First-principles data

Crystal & Space group & System & observed & Functional & Volume per atom [Å³/atom] \\
\hline
LaCuO3 & Pm-3m & started as Pm-3m & LaCuO3 (P4/mmm): volume 11.59 Å³/atom (diffraction) & PBEsol & 11.2 \\
orthorhombic ordered PbTe$_{0.25}$Se$_{0.25}$S$_{0.5}$ & Fmm2 & - & - & PBEsol & 30.6 \\